DFT results

Formula, Space group, Functional, Remark, Result, measured
rock-salt rubidium chloride, -, B3LYP, without LO-TO splitting, highest zone-center phonon frequency 102 cm⁻¹, "RbCl (Fm-3m): highest zone-centre phonon 118 cm⁻¹ (film, far-infrared transmission)"
beta-lead(IV) oxide, -, BLYP, -, volume 15.5 Å³ per atom, volume 13.88 Å³/atom (diffraction)
trigonal Te, P3121, PBE0, -, calculated least direct gap 1.85 eV, band gap 0.33 eV (298 K)
C15 Fe2Gd, #227, LDA, -, formation energy -0.03 eV per atom, "formation enthalpy -35 kJ/mol (at 298 K, by solution calorimetry)"
anatase titania, -, r2SCANh, -, highest phonon at Γ with LO-TO splitting 885 cm⁻¹, -
A15 GaCr3, #223, r2SCAN, -, formation energy -0.01 eV per atom, "formation enthalpy -47.2 kJ/mol (powder, 298 K, direct synthesis calorimetry)"
chalcopyrite lithium gallium telluride, -, PBE, -, volume 30.8 Å³ per atom, -
monoclinic lead sesquioxide, #14, r2SCAN, -, cohesive energy 3.93 eV per atom, -
iron pyrite (FeS2), -, PBE+U, in its own antiferromagnetic order, net magnetic moment 0.00 μB per atom, -
hexagonal AlSc2, #194, PBE+D3, -, formation energy -0.36 eV per atom, -
Hf3Si2, P4/mbm, HSE06, -, formation energy -0.86 eV per atom, -
Ba2BiInSe5, Cmc21, PBEsol, -, volume 29.6 Å³ per atom, "volume 30.29 Å³/atom (293 K, diffraction)"